Relaxed structures from a DFT study of Sb on C's site in Si2CN4 (Aea2)

They can include metastable forms and reference structures, such as a clean host or a free molecule. Learned potentials proposed many of the starting structures, and made any amorphous part.

A periodic cell (C23N96SbSi48, atomic moments summing to 0.7 μB), relaxed in r2SCAN with forces of up to 0.18 eV/Å left:
168
Lattice="0 -13.9259 0 0 0 -14.5487 10.9346 -6.963 -7.2743" pbc="T T T"
N 10.67 -8.317 -21.309
N 10.226 -16.982 -21.08
Si 7.656 -18.151 -19.388
Si 10.357 -16.719 -19.382
Si 8.723 -9.854 -19.408
N 8.312 -8.235 -19.171
C 8.165 -7.04 -19.161
C 10.928 -13.921 -19.092
N 7.99 -5.848 -19.087
N 10.618 -15.085 -19.049
N 8.864 -17.165 -18.646
N 7.498 -10.807 -18.644
N 10.233 -10.209 -18.65
Si 8.71 -16.78 -16.976
Si 7.668 -11.139 -16.967
Si 4.967 -9.767 -16.991
Si 10.394 -9.789 -16.992
Si 5.978 -4.151 -16.962
N 5.412 -8.159 -16.753
N 10.741 -8.152 -16.764
C 10.927 -6.961 -16.798
N 8.315 -15.156 -16.727
C 8.18 -13.958 -16.731
N 8.043 -12.761 -16.672
C 5.487 -6.957 -16.738
N 5.563 -5.756 -16.658
N 7.498 -17.74 -16.217
N 10.229 -17.121 -16.227
N 6.152 -10.762 -16.225
N 8.886 -10.156 -16.231
N 3.443 -10.059 -16.234
N 4.778 -3.15 -16.224
Si 10.387 -16.747 -14.556
Si 8.739 -9.786 -14.558
Si 3.317 -9.681 -14.559
Si 2.233 -4.077 -14.559
Si 7.648 -18.081 -14.54
Si 4.938 -16.703 -14.549
Si 5.999 -11.086 -14.544
Si 0.56 -10.958 -14.516
C 2.875 -6.855 -14.36
N 2.765 -5.657 -14.355
N 5.373 -15.093 -14.305
N 10.754 -15.116 -14.301
C 5.483 -13.893 -14.303
C 10.928 -13.923 -14.327
N 8.368 -8.161 -14.297
N 3.011 -8.049 -14.309
C 8.186 -6.97 -14.303
N 5.596 -12.695 -14.24
N 8.004 -5.779 -14.244
N 0.25 -12.552 -14.035
N 6.131 -17.7 -13.8
N 8.873 -17.11 -13.803
N 7.522 -10.75 -13.805
N 2.071 -10.571 -13.791
N 4.809 -10.085 -13.801
N 10.25 -10.139 -13.8
N 0.696 -3.889 -13.807
N 3.407 -3.065 -13.797
Si 8.718 -16.753 -12.129
Si 7.659 -11.119 -12.132
Si 2.2 -11.025 -12.138
Si 10.394 -9.782 -12.123
Si 4.946 -9.749 -12.118
Si 0.564 -4.159 -12.112
Si 5.974 -4.123 -12.124
Si 3.266 -2.73 -12.112
C 10.929 -20.883 -11.885
N 8.331 -15.134 -11.862
C 8.177 -13.939 -11.891
C 2.758 -13.84 -11.892
N 8.022 -12.744 -11.858
N 2.608 -12.646 -11.912
C 5.462 -6.935 -11.873
N 2.935 -15.032 -11.81
N 5.357 -8.135 -11.835
N 10.74 -8.149 -11.847
N 0.302 -5.795 -11.79
N 5.571 -5.736 -11.844
N 7.503 -17.727 -11.383
N 10.235 -17.103 -11.378
N 0.69 -10.674 -11.378
N 6.147 -10.745 -11.383
N 8.883 -10.166 -11.377
N 3.426 -10.077 -11.369
N 2.057 -3.716 -11.372
N 4.781 -3.13 -11.372
Si 7.648 -18.113 -9.715
Si 4.944 -16.735 -9.688
Si 10.377 -16.732 -9.704
Si 0.529 -11.095 -9.72
Si 5.959 -11.117 -9.715
Si 8.701 -9.853 -9.696
Si 3.256 -9.746 -9.692
Si 2.212 -4.105 -9.702
C 5.439 -13.929 -9.462
C 10.926 -13.916 -9.459
N 0.18 -12.732 -9.495
N 5.518 -12.726 -9.476
C 8.085 -7.04 -9.507
C 2.743 -6.927 -9.457
N 7.949 -5.842 -9.49
N 2.606 -5.73 -9.458
N 5.358 -15.129 -9.383
N 10.625 -15.085 -9.433
N 8.276 -8.23 -9.43
N 2.882 -8.124 -9.394
N 6.148 -17.735 -8.952
N 8.892 -17.197 -8.95
N 7.483 -10.822 -8.957
N 2.037 -10.727 -8.957
N 4.773 -10.122 -8.951
N 0.694 -3.766 -8.952
N 10.209 -10.216 -8.946
N 3.426 -3.147 -8.942
Sb 10.932 -20.88 -8.131
Si 8.688 -16.8 -7.284
Si 7.609 -11.197 -7.282
Si 2.185 -11.098 -7.284
Si 4.926 -9.799 -7.27
Si 5.986 -4.182 -7.277
Si 0.537 -4.138 -7.28
Si 3.275 -2.805 -7.265
Si 10.361 -9.911 -7.241
N 8.149 -15.22 -7.084
C 8.052 -14.022 -7.084
N 2.917 -15.106 -6.972
C 2.735 -13.915 -7.027
N 7.933 -12.826 -7.026
N 2.553 -12.724 -7.019
N 5.333 -8.191 -6.964
C 5.445 -6.993 -7.029
N 0.168 -5.767 -7.02
N 5.554 -5.793 -7.033
N 7.515 -17.815 -6.524
N 6.114 -10.801 -6.525
N 0.673 -10.744 -6.525
N 8.85 -10.298 -6.516
N 3.403 -10.133 -6.532
N 2.049 -3.774 -6.527
N 4.791 -3.188 -6.526
Si 4.949 -16.763 -4.852
Si 3.267 -9.762 -4.859
Si 2.205 -4.129 -4.852
Si 0.531 -11.096 -4.848
Si 5.978 -11.138 -4.842
N 5.359 -15.15 -4.575
C 5.464 -13.95 -4.6
N 5.566 -12.75 -4.557
N 0.183 -12.729 -4.57
N 2.913 -8.136 -4.587
C 2.748 -6.942 -4.613
N 2.586 -5.749 -4.577
N 6.141 -17.755 -4.098
N 2.041 -10.711 -4.103
N 4.778 -10.14 -4.109
N 0.687 -3.776 -4.104
N 3.422 -3.156 -4.108
Si 2.221 -11.023 -2.422
Si 0.547 -4.14 -2.429
Si 3.281 -2.766 -2.442
N 2.984 -15.034 -2.224
C 2.839 -13.838 -2.235
N 2.643 -12.649 -2.154
N 0.298 -5.786 -2.151
N 0.713 -10.659 -1.672
N 2.033 -3.674 -1.675

A periodic cell (C11N48SbSi24, charge +1), relaxed in r2SCAN with forces of up to 0.23 eV/Å left:
84
Lattice="10.9346 0 0 5.4673 -6.963 -7.2743 5.4673 6.963 -7.2743" pbc="T T T"
C 16.39 0.004 -14.289
Sb 10.919 -0.025 -13.493
N 19.534 -1.12 -12.058
N 13.324 1.144 -12.03
C 13.656 -0.016 -11.896
C 19.144 0.024 -11.906
N 13.878 -1.19 -11.764
N 18.875 1.184 -11.762
Si 13.148 -4.19 -9.683
Si 7.682 -4.087 -9.701
Si 10.439 -2.826 -9.706
Si 15.822 -2.795 -9.714
Si 11.418 2.825 -9.705
Si 16.969 2.799 -9.72
Si 14.175 4.094 -9.696
Si 8.71 4.191 -9.686
N 10.827 -1.201 -9.477
C 10.928 0 -9.486
C 16.399 0 -9.47
N 11.028 1.201 -9.46
N 16.724 1.157 -9.452
N 16.076 -1.157 -9.427
N 8.919 -3.156 -8.952
N 12.937 3.16 -8.953
N 11.633 -3.808 -8.94
N 17.123 -3.623 -8.947
N 14.355 -3.215 -8.933
N 7.499 3.221 -8.934
N 15.664 3.608 -8.946
N 10.224 3.81 -8.943
N 5.581 5.462 -7.363
N 16.297 -5.489 -7.34
Si 11.464 -4.156 -7.262
Si 5.966 -3.919 -7.267
Si 8.757 -2.787 -7.277
Si 14.153 -2.794 -7.273
Si 7.706 2.792 -7.275
Si 13.097 2.79 -7.279
Si 15.895 3.9 -7.269
Si 10.39 4.161 -7.264
N 13.566 -1.23 -7.077
C 8.316 0.024 -7.086
C 13.54 -0.025 -7.078
N 8.301 1.228 -7.099
N 11.027 -5.759 -6.976
N 8.347 -1.178 -7.02
N 13.496 1.177 -7.026
N 10.817 5.767 -6.98
N 13.001 -3.843 -6.519
N 7.502 -3.714 -6.53
N 10.263 -3.153 -6.523
N 15.703 -2.939 -6.509
N 6.155 2.92 -6.507
N 11.596 3.166 -6.522
N 14.358 3.708 -6.529
N 8.856 3.84 -6.519
Si 7.629 -4.127 -4.872
Si 14.24 4.133 -4.877
Si 13.114 -4.127 -4.837
Si 4.906 -2.757 -4.808
Si 10.377 -2.801 -4.844
Si 6.02 2.745 -4.804
Si 11.477 2.825 -4.842
Si 8.733 4.133 -4.837
N 10.681 -1.168 -4.555
C 10.933 0.012 -4.576
N 11.183 1.193 -4.535
N 5.298 -1.194 -4.354
C 5.463 -0.004 -4.393
N 5.626 1.186 -4.335
N 6.113 -3.794 -4.119
N 11.607 -3.757 -4.102
N 3.395 -3.17 -4.088
N 8.872 -3.236 -4.096
N 7.53 3.16 -4.086
N 12.98 3.273 -4.095
N 4.813 3.786 -4.119
N 10.245 3.778 -4.101
N 2.881 -1.142 -2.167
C 2.691 0.048 -2.203
C 8.242 -0.043 -2.182
N 8.051 1.147 -2.159
N 2.504 1.239 -2.184
N 8.428 -1.235 -2.148

A periodic cell (C11N48SbSi24, charge +1), relaxed in r2SCAN with forces of up to 0.33 eV/Å left:
84
Lattice="10.9346 0 0 5.4673 -6.963 -7.2743 5.4673 6.963 -7.2743" pbc="T T T"
C 16.365 0.011 -14.294
Sb 10.924 -0.093 -13.496
N 19.614 -1.083 -12.129
C 13.682 -0.014 -11.869
C 19.156 0.037 -11.942
N 13.438 1.171 -11.897
N 13.829 -1.209 -11.831
N 18.831 1.178 -11.778
Si 13.151 -4.188 -9.682
Si 7.689 -4.09 -9.717
Si 10.437 -2.827 -9.709
Si 15.833 -2.808 -9.716
Si 11.427 2.821 -9.705
Si 16.968 2.795 -9.741
Si 14.185 4.109 -9.695
Si 8.709 4.178 -9.694
N 10.799 -1.198 -9.475
C 10.926 0.001 -9.475
C 16.407 -0.011 -9.497
N 16.704 1.152 -9.508
N 16.114 -1.175 -9.427
N 11.047 1.2 -9.437
N 17.125 -3.66 -8.952
N 8.921 -3.17 -8.952
N 12.944 3.174 -8.961
N 15.667 3.592 -8.953
N 10.226 3.808 -8.953
N 11.636 -3.8 -8.944
N 14.359 -3.208 -8.939
N 7.5 3.197 -8.946
N 5.625 5.41 -7.374
N 16.307 -5.537 -7.328
Si 11.468 -4.151 -7.267
Si 5.974 -3.966 -7.27
Si 8.751 -2.816 -7.275
Si 14.171 -2.794 -7.276
Si 7.712 2.755 -7.289
Si 13.101 2.798 -7.289
Si 15.909 3.862 -7.277
Si 10.379 4.159 -7.275
N 13.615 -1.223 -7.058
C 8.294 -0.017 -7.098
C 13.556 -0.02 -7.079
N 8.304 1.186 -7.143
N 11.043 -5.756 -6.976
N 8.295 -1.219 -7.003
N 13.479 1.181 -7.045
N 10.747 5.779 -6.989
N 7.516 -3.776 -6.532
N 13.005 -3.833 -6.526
N 10.267 -3.147 -6.527
N 15.718 -2.973 -6.515
N 6.161 2.872 -6.511
N 11.607 3.195 -6.53
N 14.371 3.698 -6.536
N 8.859 3.796 -6.525
Si 7.653 -4.134 -4.858
Si 10.376 -2.773 -4.852
Si 11.487 2.852 -4.854
Si 14.258 4.148 -4.892
Si 13.11 -4.118 -4.845
Si 4.921 -2.78 -4.816
Si 6.021 2.722 -4.802
Si 8.725 4.118 -4.848
N 10.678 -1.136 -4.58
C 10.953 0.038 -4.596
N 11.231 1.212 -4.552
N 5.32 -1.213 -4.38
C 5.464 -0.02 -4.396
N 5.606 1.173 -4.316
N 6.124 -3.816 -4.12
N 11.61 -3.729 -4.113
N 3.407 -3.187 -4.095
N 8.869 -3.185 -4.102
N 7.533 3.137 -4.089
N 12.982 3.323 -4.1
N 4.822 3.786 -4.124
N 10.243 3.782 -4.107
N 2.532 1.231 -2.259
N 2.864 -1.157 -2.187
C 2.696 0.036 -2.247
C 8.258 -0.035 -2.156
N 8.461 -1.223 -2.107
N 8.053 1.152 -2.141

A periodic cell (C11N48SbSi24, charge -1), relaxed in r2SCAN with forces of up to 0.28 eV/Å left:
84
Lattice="10.9346 0 0 5.4673 -6.963 -7.2743 5.4673 6.963 -7.2743" pbc="T T T"
Sb 11.909 -0.181 -14.304
C 16.387 0.022 -14.332
N 19.226 -1.283 -11.952
C 19.103 -0.086 -11.919
C 13.745 0.06 -11.789
N 18.931 1.104 -11.792
N 13.557 1.251 -11.814
N 13.911 -1.135 -11.72
Si 13.16 -4.158 -9.704
Si 7.689 -4.095 -9.69
Si 10.435 -2.814 -9.728
Si 15.883 -2.809 -9.688
Si 11.448 2.846 -9.735
Si 16.954 2.814 -9.694
Si 14.203 4.123 -9.688
Si 8.74 4.16 -9.739
C 10.925 0.021 -9.557
N 10.83 -1.181 -9.52
N 11.016 1.223 -9.539
N 16.138 -1.162 -9.43
C 16.431 0.004 -9.438
N 16.721 1.172 -9.382
N 11.649 -3.771 -8.952
N 8.927 -3.135 -8.954
N 12.959 3.153 -8.965
N 15.691 3.697 -8.95
N 10.241 3.813 -8.954
N 17.14 -3.695 -8.936
N 14.383 -3.219 -8.943
N 7.516 3.253 -8.944
Si 11.489 -4.139 -7.277
Si 14.199 -2.856 -7.27
Si 8.783 -2.767 -7.276
Si 13.062 2.726 -7.298
Si 7.703 2.854 -7.278
Si 10.399 4.172 -7.274
Si 5.985 -4.063 -7.24
Si 15.822 4.038 -7.245
C 13.424 -0.12 -7.117
C 8.346 0.071 -7.087
N 13.22 1.062 -7.146
N 8.284 1.276 -7.084
N 11.002 -5.739 -7.032
N 13.567 -1.312 -7.038
N 8.431 -1.13 -7.033
N 10.822 5.785 -7.025
N 5.387 -5.546 -6.896
N 15.868 5.624 -6.865
N 13.027 -3.899 -6.53
N 7.554 -3.696 -6.525
N 10.303 -3.129 -6.525
N 15.754 -2.937 -6.55
N 6.17 3.049 -6.541
N 11.58 3.17 -6.522
N 14.343 3.494 -6.504
N 8.869 3.888 -6.515
Si 13.158 -4.237 -4.85
Si 7.687 -4.086 -4.865
Si 4.927 -2.774 -4.856
Si 6.035 2.8 -4.853
Si 14.21 4.066 -4.901
Si 10.441 -2.817 -4.835
Si 11.461 2.824 -4.838
Si 8.751 4.199 -4.825
C 10.948 0.001 -4.581
N 11.055 1.202 -4.56
N 10.84 -1.199 -4.538
C 5.474 0.005 -4.499
N 5.732 1.179 -4.501
N 5.211 -1.168 -4.413
N 11.642 -3.822 -4.105
N 6.174 -3.722 -4.121
N 3.436 -3.246 -4.118
N 8.914 -3.148 -4.101
N 7.535 3.215 -4.099
N 12.979 3.154 -4.096
N 4.789 3.745 -4.114
N 10.263 3.81 -4.094
N 2.942 -1.149 -2.348
C 2.809 0.048 -2.311
N 8.328 -1.22 -2.169
C 8.185 -0.025 -2.202
N 2.648 1.238 -2.185
N 8.013 1.169 -2.21

A periodic cell (C11N48SbSi24, charge -3), relaxed in r2SCAN with forces of up to 0.15 eV/Å left:
84
Lattice="10.9346 0 0 5.4673 -6.963 -7.2743 5.4673 6.963 -7.2743" pbc="T T T"
C 16.381 0.032 -14.28
Sb 20.423 0.268 -14.251
C 13.647 -0.001 -11.867
N 13.763 -1.202 -11.841
N 13.543 1.199 -11.809
N 19.267 -1.13 -11.552
C 19.054 0.057 -11.641
N 18.719 1.231 -11.493
Si 7.739 -4.007 -9.783
Si 13.193 -4.306 -9.661
Si 10.475 -2.818 -9.706
Si 15.904 -2.795 -9.669
Si 11.447 2.817 -9.715
Si 16.933 2.893 -9.668
Si 8.758 4.223 -9.708
Si 14.139 4.179 -9.633
C 10.896 0.017 -9.515
N 10.872 1.225 -9.548
N 10.906 -1.186 -9.424
N 16.147 -1.123 -9.416
C 16.369 0.062 -9.429
N 16.565 1.255 -9.377
N 17.187 -3.688 -8.967
N 12.975 3.033 -8.957
N 11.673 -3.785 -8.921
N 14.397 -3.231 -8.942
N 8.96 -3.122 -8.935
N 7.531 3.267 -8.946
N 10.268 3.841 -8.948
N 15.703 3.811 -8.91
N 5.853 -5.965 -7.262
Si 6.065 -4.341 -7.325
Si 11.475 -4.122 -7.251
Si 14.257 -2.939 -7.258
Si 8.751 -2.802 -7.266
N 12.878 0.842 -7.262
Si 13.04 2.551 -7.291
Si 7.702 2.865 -7.281
Si 10.427 4.168 -7.265
Si 15.702 3.897 -7.193
C 13.419 -0.227 -7.111
C 8.251 0.033 -7.08
N 8.16 1.235 -7.11
N 10.99 -5.727 -6.963
N 8.344 -1.169 -7.004
N 10.812 5.794 -6.968
N 13.929 -1.304 -6.918
N 12.995 -3.851 -6.472
N 7.566 -3.798 -6.527
N 15.764 -3.299 -6.536
N 10.284 -3.102 -6.502
N 6.205 3.147 -6.518
N 11.608 3.176 -6.524
N 8.907 3.83 -6.51
N 14.383 3.066 -6.437
N 15.3 5.305 -6.362
Si 14.392 4.328 -5.06
Si 4.968 -2.858 -4.893
Si 7.699 -4.135 -4.849
Si 13.118 -4.146 -4.772
Si 10.379 -2.73 -4.814
Si 6.05 2.797 -4.83
Si 11.546 2.928 -4.819
Si 8.737 4.144 -4.816
N 5.34 -1.225 -4.684
C 5.512 -0.031 -4.663
N 10.692 -1.078 -4.599
C 10.938 0.105 -4.572
N 5.664 1.161 -4.616
N 11.193 1.282 -4.505
N 13.045 3.367 -4.151
N 6.178 -3.788 -4.103
N 11.624 -3.647 -4.054
N 3.452 -3.17 -4.098
N 8.896 -3.171 -4.066
N 7.573 3.121 -4.075
N 4.846 3.764 -4.081
N 10.277 3.862 -4.091
C 2.806 0.104 -2.293
N 2.702 1.299 -2.349
N 8.155 -1.242 -2.162
N 2.939 -1.102 -2.214
N 7.962 1.061 -2.181
C 8.469 -0.055 -1.723

A periodic cell (C11N48SbSi24, charge -2, atomic moments summing to 0.6 μB), relaxed in r2SCAN with forces of up to 0.19 eV/Å left:
84
Lattice="10.9346 0 0 5.4673 -6.963 -7.2743 5.4673 6.963 -7.2743" pbc="T T T"
C 16.395 0.044 -14.325
Sb 20.594 0.234 -14.097
C 13.708 0.064 -11.869
C 19.212 0.071 -11.927
N 13.836 -1.135 -11.842
N 13.607 1.262 -11.802
N 19.206 -1.155 -11.674
N 18.757 1.194 -11.569
Si 7.751 -4.035 -9.776
Si 13.187 -4.151 -9.726
Si 10.473 -2.815 -9.725
Si 15.945 -2.792 -9.674
Si 11.453 2.82 -9.741
Si 16.946 2.886 -9.683
Si 14.18 4.116 -9.671
Si 8.761 4.21 -9.724
C 10.919 0.015 -9.557
N 10.923 1.222 -9.589
N 10.913 -1.189 -9.468
N 16.192 -1.131 -9.373
C 16.379 0.062 -9.415
N 16.529 1.263 -9.38
N 17.184 -3.74 -8.953
N 12.983 3.067 -8.971
N 7.536 3.259 -8.956
N 10.277 3.832 -8.965
N 11.694 -3.772 -8.935
N 14.429 -3.253 -8.944
N 8.97 -3.122 -8.943
N 15.719 3.853 -8.917
Si 6.103 -4.27 -7.272
Si 11.497 -4.117 -7.258
Si 14.264 -2.924 -7.259
Si 8.799 -2.759 -7.279
N 12.941 0.897 -7.252
Si 13.043 2.596 -7.298
Si 7.736 2.871 -7.293
Si 10.439 4.183 -7.286
Si 15.77 3.943 -7.182
C 13.425 -0.2 -7.127
C 8.346 0.075 -7.091
N 8.285 1.279 -7.101
N 10.981 -5.714 -7.019
N 13.87 -1.308 -6.958
N 8.423 -1.126 -7.022
N 10.863 5.803 -7.031
N 5.957 -5.876 -6.923
N 13.03 -3.881 -6.5
N 7.597 -3.709 -6.527
N 15.782 -3.231 -6.546
N 10.327 -3.079 -6.514
N 6.217 3.078 -6.548
N 11.607 3.186 -6.534
N 14.366 3.213 -6.492
N 8.912 3.887 -6.533
N 15.573 5.325 -6.266
Si 14.414 4.335 -5.059
Si 7.717 -4.098 -4.87
Si 4.965 -2.828 -4.892
Si 6.071 2.811 -4.852
Si 13.142 -4.179 -4.787
Si 10.426 -2.718 -4.827
Si 11.565 2.938 -4.825
Si 8.782 4.216 -4.846
N 5.3 -1.19 -4.657
N 10.721 -1.073 -4.574
C 5.547 -0.011 -4.641
C 10.949 0.116 -4.573
N 5.805 1.162 -4.564
N 11.164 1.299 -4.513
N 6.201 -3.738 -4.116
N 11.642 -3.666 -4.071
N 3.458 -3.172 -4.112
N 8.919 -3.129 -4.085
N 7.585 3.217 -4.114
N 13.071 3.319 -4.145
N 4.846 3.726 -4.083
N 10.303 3.884 -4.097
N 7.994 1.145 -2.358
C 8.094 -0.053 -2.29
C 2.816 0.084 -2.271
N 2.709 1.281 -2.294
N 8.16 -1.255 -2.173
N 2.943 -1.121 -2.211

A periodic cell (C11N48SbSi24, charge -2, atomic moments summing to 0.6 μB), relaxed in r2SCAN with forces of up to 0.16 eV/Å left:
84
Lattice="10.9346 0 0 5.4673 -6.963 -7.2743 5.4673 6.963 -7.2743" pbc="T T T"
C 16.374 0.012 -14.358
Sb 12.046 -0.195 -14.207
C 13.45 0.014 -12.131
N 19.258 -1.286 -11.898
C 19.082 -0.097 -11.907
N 18.849 1.085 -11.819
N 13.528 1.232 -11.778
N 13.897 -1.104 -11.718
Si 11.441 2.833 -9.751
Si 8.721 4.134 -9.752
Si 7.673 -4.12 -9.707
Si 13.157 -4.148 -9.717
Si 10.419 -2.84 -9.745
Si 15.882 -2.816 -9.697
Si 16.918 2.823 -9.697
Si 14.191 4.124 -9.694
N 10.807 -1.2 -9.574
C 10.918 0.002 -9.594
N 11.013 1.204 -9.553
N 16.237 -1.19 -9.394
C 16.423 -0.002 -9.444
N 16.631 1.185 -9.414
N 11.641 -3.778 -8.957
N 8.908 -3.151 -8.966
N 14.37 -3.2 -8.953
N 7.493 3.233 -8.954
N 12.943 3.159 -8.965
N 10.219 3.785 -8.965
N 17.111 -3.763 -8.95
N 15.69 3.746 -8.937
Si 11.47 -4.148 -7.286
Si 14.187 -2.857 -7.279
Si 8.767 -2.778 -7.288
Si 13.05 2.738 -7.303
Si 7.694 2.833 -7.286
Si 10.371 4.158 -7.289
Si 5.979 -4.117 -7.232
Si 15.851 4.053 -7.21
N 8.46 -1.13 -7.058
C 13.427 -0.111 -7.111
C 8.382 0.069 -7.119
N 13.23 1.074 -7.134
N 8.34 1.274 -7.128
N 10.825 5.773 -7.079
N 10.987 -5.749 -7.043
N 13.57 -1.303 -7.03
N 5.459 -5.579 -6.752
N 15.734 -2.975 -6.568
N 6.15 2.941 -6.558
N 5.107 5.546 -6.609
N 13.006 -3.898 -6.541
N 7.538 -3.674 -6.537
N 10.287 -3.139 -6.534
N 11.561 3.168 -6.531
N 14.326 3.531 -6.525
N 8.845 3.886 -6.53
Si 13.126 -4.244 -4.86
Si 7.665 -4.149 -4.88
Si 4.905 -2.804 -4.876
Si 6.044 2.756 -4.857
Si 14.217 4.064 -4.907
Si 10.405 -2.821 -4.842
Si 11.436 2.836 -4.843
Si 8.711 4.266 -4.832
N 10.801 -1.194 -4.565
C 10.925 0.006 -4.598
N 11.048 1.205 -4.57
N 5.105 -1.167 -4.491
C 5.467 -0.021 -4.511
N 5.824 1.128 -4.449
N 11.621 -3.805 -4.108
N 6.164 -3.693 -4.117
N 3.42 -3.285 -4.127
N 8.886 -3.153 -4.107
N 7.53 3.209 -4.108
N 12.962 3.16 -4.112
N 4.769 3.664 -4.112
N 10.238 3.821 -4.106
N 2.934 -1.172 -2.4
C 2.803 0.024 -2.344
N 8.313 -1.214 -2.16
C 8.188 -0.015 -2.194
N 2.687 1.222 -2.244
N 8.038 1.182 -2.193

A periodic cell (C11N48SbSi24, charge -2, atomic moments summing to 0.5 μB), relaxed in r2SCAN with forces of up to 0.27 eV/Å left:
84
Lattice="10.9346 0 0 5.4673 -6.963 -7.2743 5.4673 6.963 -7.2743" pbc="T T T"
C 16.394 0.048 -14.334
Sb 20.587 0.283 -14.216
N 13.799 -1.155 -11.876
C 13.693 0.046 -11.905
N 13.603 1.246 -11.845
C 19.031 0.046 -11.677
N 19.226 -1.144 -11.644
N 18.742 1.23 -11.554
Si 7.761 -4.014 -9.816
Si 11.46 2.824 -9.757
Si 8.773 4.229 -9.753
Si 13.185 -4.194 -9.735
Si 10.478 -2.802 -9.748
Si 15.929 -2.781 -9.709
Si 16.948 2.905 -9.7
Si 14.176 4.137 -9.68
C 10.914 0.027 -9.564
N 10.899 1.235 -9.589
N 10.916 -1.176 -9.482
N 16.16 -1.114 -9.42
C 16.374 0.075 -9.45
N 16.56 1.27 -9.413
N 11.689 -3.762 -8.958
N 17.198 -3.696 -9.005
N 14.428 -3.259 -8.972
N 8.971 -3.104 -8.973
N 12.993 3.051 -8.997
N 7.547 3.275 -8.987
N 10.286 3.851 -8.992
N 15.722 3.852 -8.938
Si 6.115 -4.287 -7.346
Si 11.49 -4.109 -7.284
Si 14.271 -2.941 -7.289
Si 8.787 -2.761 -7.305
N 12.935 0.866 -7.281
Si 13.049 2.57 -7.327
Si 7.728 2.883 -7.321
Si 10.447 4.185 -7.309
N 5.981 -5.926 -7.162
Si 15.745 3.938 -7.213
C 13.443 -0.22 -7.148
C 8.304 0.069 -7.118
N 8.221 1.271 -7.139
N 10.984 -5.709 -7.031
N 13.917 -1.316 -6.972
N 8.393 -1.132 -7.044
N 10.858 5.807 -7.023
N 7.593 -3.729 -6.556
N 15.783 -3.286 -6.577
N 6.22 3.133 -6.566
N 11.616 3.179 -6.567
N 8.921 3.873 -6.559
N 13.022 -3.877 -6.516
N 10.316 -3.076 -6.537
N 14.381 3.147 -6.496
N 15.419 5.338 -6.337
Si 14.4 4.322 -5.093
Si 7.723 -4.105 -4.892
Si 4.985 -2.842 -4.931
Si 6.062 2.815 -4.877
Si 11.555 2.941 -4.86
Si 8.766 4.197 -4.871
Si 13.133 -4.14 -4.81
Si 10.413 -2.708 -4.849
N 5.355 -1.206 -4.729
C 5.544 -0.015 -4.7
N 10.714 -1.062 -4.611
C 10.946 0.125 -4.597
N 5.732 1.172 -4.63
N 11.172 1.306 -4.528
N 13.06 3.35 -4.185
N 6.204 -3.762 -4.14
N 11.638 -3.647 -4.09
N 3.471 -3.17 -4.143
N 8.916 -3.132 -4.103
N 7.583 3.183 -4.132
N 4.848 3.759 -4.115
N 10.296 3.891 -4.132
N 2.722 1.302 -2.358
N 2.954 -1.099 -2.256
C 2.826 0.106 -2.32
N 7.937 1.117 -2.349
N 8.157 -1.264 -2.163
C 8.26 -0.035 -2.046

A periodic cell (C11N48SbSi24, charge +1), relaxed in HSE06 with forces of up to 0.11 eV/Å left:
84
Lattice="10.9346 0 0 5.4673 -6.963 -7.2743 5.4673 6.963 -7.2743" pbc="T T T"
C 16.404 -0.002 -14.358
N 13.815 -1.161 -11.881
N 19.226 -1.229 -11.87
C 13.693 0.032 -11.896
C 19.117 -0.032 -11.9
N 13.577 1.229 -11.866
N 19.001 1.162 -11.889
Si 7.608 -4.166 -9.681
Si 13.115 -4.106 -9.695
Si 10.385 -2.81 -9.703
Si 15.82 -2.758 -9.72
Si 11.49 2.821 -9.702
Si 16.992 2.76 -9.717
Si 8.757 4.118 -9.693
Si 14.275 4.171 -9.675
C 10.941 0.005 -9.459
C 16.405 0.001 -9.472
N 10.61 -1.151 -9.436
N 15.962 -1.109 -9.449
N 16.848 1.112 -9.442
N 11.271 1.161 -9.434
N 11.627 -3.734 -8.938
N 17.1 -3.601 -8.946
N 8.91 -3.325 -8.944
N 14.358 -3.226 -8.928
N 7.517 3.231 -8.924
N 12.964 3.343 -8.942
N 15.716 3.607 -8.939
N 10.246 3.74 -8.938
Si 11.459 -4.141 -7.27
Si 5.904 -3.931 -7.275
Si 8.714 -2.869 -7.286
Si 14.142 -2.754 -7.272
Si 7.733 2.745 -7.273
Si 13.156 2.864 -7.289
Si 15.968 3.912 -7.26
Si 10.413 4.137 -7.269
C 8.302 -0.041 -7.15
C 13.578 0.033 -7.156
N 8.301 1.159 -7.156
N 11.078 -5.774 -7.072
N 15.992 -5.407 -7.097
N 8.317 -1.24 -7.103
N 13.586 -1.167 -7.134
N 13.555 1.232 -7.139
N 10.797 5.77 -7.062
N 5.834 5.407 -7.031
N 7.461 -3.787 -6.524
N 12.978 -3.787 -6.521
N 10.223 -3.201 -6.513
N 15.694 -2.899 -6.5
N 6.181 2.871 -6.5
N 11.648 3.192 -6.515
N 8.893 3.783 -6.52
N 14.409 3.768 -6.519
Si 13.146 -4.173 -4.857
Si 10.414 -2.817 -4.851
Si 11.46 2.815 -4.85
Si 8.729 4.173 -4.859
Si 7.663 -4.122 -4.843
Si 4.926 -2.76 -4.799
Si 6.012 2.755 -4.796
Si 14.211 4.122 -4.844
N 10.863 -1.199 -4.601
C 10.939 0 -4.639
N 11.015 1.197 -4.589
C 5.467 0.003 -4.377
N 5.327 -1.186 -4.349
N 5.607 1.191 -4.311
N 6.139 -3.791 -4.109
N 11.622 -3.814 -4.109
N 3.41 -3.184 -4.091
N 8.872 -3.093 -4.092
N 13.001 3.098 -4.097
N 7.529 3.185 -4.093
N 4.803 3.798 -4.111
N 10.252 3.814 -4.111
N 3.031 -1.14 -2.215
C 2.627 -0.029 -2.17
C 8.327 0.041 -2.166
N 7.912 1.145 -2.215
N 8.902 -1.046 -1.998
N 2.076 1.066 -2.014
Sb 10.911 -0.022 -0.701
